First-principles data

Crystal, Space group, Case, Functional, Remark, Result, experiment
Zn3CrO6, #146, -, mBJ, -, median energy of the optical transitions 2.693 eV, -
Y2Mg3Si2, #12, -, DFT-r2SCAN, -, bulk modulus 65 GPa, -
ordered Mg0.2Cd0.8S0.6Te0.1Se0.3, #6, -, HSEsol, -, calculated band gap 1.55 eV, -
Zr3Nb3Ir2, #25, -, DFT-PBEsol, -, density of states within about 0.2 eV of the Fermi level 0.823 states/eV per atom; shear modulus (Hill average) 67.23 GPa; Young's modulus (Hill average) 180.7 GPa; Poisson's ratio (Hill average) 0.344; longitudinal speed of sound in a polycrystal 5.084 km/s; transverse speed of sound in a polycrystal 2.482 km/s, -
SrSc2S3O, #36, "(001) biaxial strain, ε = +1.5%", DFT-HSE06, -, lattice constant a 3.687 Å; lattice constant b 11.93 Å; lattice constant c 12.72 Å; density 3.437 g/cm³; mean distance to the nearest neighbour 2.401 Å; shortest distance from Sr to its first shell of neighbours 2.874 Å, -
KAuH2S2, Pm, -, DFT-PBEsol, -, volume 19.1 Å³ per atom, -
C10H2F4O2Te, #2, -, DFT (LDA), -, calculated band gap 2.30 eV, -
plutonium tribromide (PuBr3), -, ultrathin sheet, DFT-HSE06, doubtful, calculated band gap 2.68 eV, -
Li2HgGeS2Se2, #42, "(001) biaxial strain, ε = -1%", CHGNet 0.3.0 (machine-learned potential), -, volume 24.1 Å³ per atom, -
V3MoN2, #156, -, DFT-r2SCAN, -, bulk modulus 261 GPa, -
Pb4Ga4GeS12, #114, "(001) biaxial strain, ε = +3.6%", DD-PBE0, -, calculated band gap 3.35 eV, "unstrained Pb4Ga4GeS12 (tetragonal, P-421c): band gap = 2.35 eV (approximate)"
Mo3S4, #148, uniaxial strain ε = -1.5% along [1-100], DFT-HSE06, -, calculated band gap 0.00 eV, "unstrained Mo3S4 (Mo6PbS8 type, R-3): band gap = 0 eV (a metal, no gap)"
Ag3InAl2Se6, I-42d, -, DFT-HSE06, -, volume 25.9 Å³ per atom, -
Y3Zn2Ga, #164, "(0001) biaxial strain, ε = +2.4%", DFT (LDA), -, density of states within about 0.2 eV of the Fermi level 0.941 states/eV per atom, -
SiO2, Ama2, at 12 GPa, HSE06+BSE, -, binding energy of the lowest direct exciton 1.191 eV; refractive index at 589 nm with excitons 1.630, "SiO2 (quartz) at ambient pressure: refractive index = 1.544 (white light); SiO2 (α-quartz, P3121) at ambient pressure: exciton binding energy = 0.6 eV (single crystal, approximate, absorption edge minus first exciton peak)"
Sn2PtS3Se3, #156, "(0001) biaxial strain, ε = -1.6%", MACE-MPA-0+D3(BJ) (machine-learned potential), -, volume 22.3 Å³ per atom, -
Pt8Al, #139, uniaxial strain ε = -3% along [001], vdW-DF-C09, -, volume 14.9 Å³ per atom, -
LaBiO3, #12, -, DD-RSH-CAM, -, calculated smallest direct gap 4.612 eV, -
Pb2MgSTeSe, #8, -, DFT-r2SCAN, -, lowest optical phonon at the zone centre (negative if imaginary) 23.54 cm⁻¹, -
Ba5Ga5Sn, P-6m2, +2.4% biaxial strain in the (0001) plane, DFT (LDA), -, density of states within about 0.4 eV of the Fermi level 0.388 states/eV per atom, -
Pt5Cu, #189, -, EAM (force field), -, shear modulus (Hill average) 62.48 GPa; Young's modulus (Hill average) 173.0 GPa; elastic constant C11 384.6 GPa; elastic constant C12 237.0 GPa; elastic constant C13 182.7 GPa; elastic constant C33 302.5 GPa, -
V2CS, #194, -, r2SCAN+SOC, -, density of states within about 0.2 eV of the Fermi level 0.647 states/eV per atom, -
Sr2PbB3P3O15, C2, +3% uniaxial strain along [100], DFT-PBEsol, doubtful, mean electron effective mass 2.68 electron masses, -
CoIn2, #70, -, DFT-PBEsol, -, volume 17.7 Å³ per atom, volume = 18.46 Å³/atom (diffraction)
Cd2HgSe3, #156, in the unit cell of Cd2HgS3, Stillinger-Weber (force field), -, shear modulus (Hill average) 28.86 GPa; Young's modulus (Hill average) 76.38 GPa; elastic constant C11 113.6 GPa; elastic constant C12 52.52 GPa; elastic constant C13 49.67 GPa; elastic constant C33 116.9 GPa, -
Sr2ScIn3O8, #166, -, DFT-PBEsol, -, bulk modulus 127 GPa, -
RbZn4P3, #166, -, DFT-HSE06, doubtful: it includes the strain energy of another functional's geometry, formation energy -0.36 eV per atom, -
Y2Rh4In3, #164, -, PET-OMat-S (machine-learned potential), without LO-TO splitting, highest zone-center phonon frequency 187 cm⁻¹, -
Hf8NiCu3, P4/mmm, -, DFT-r2SCAN, -, formation energy -0.19 eV per atom, -
Zn2HgSSe2, #36, -, MACE-MPA-0 (machine-learned potential), -, bulk modulus 54 GPa, -
Sc3Au4, #139, -, BLYP, doubtful: it includes the strain energy of another functional's geometry, formation energy -0.75 eV per atom, -
indium monosulfide (InS), #58, -, TASK, -, onset of strong absorption (10 per μm) 2.857 eV; reflectance at 589 nm 22.68 %; refractive index at 589 nm 2.819; refractive index at 193 nm 2.084; extinction coefficient at 193 nm 1.779, -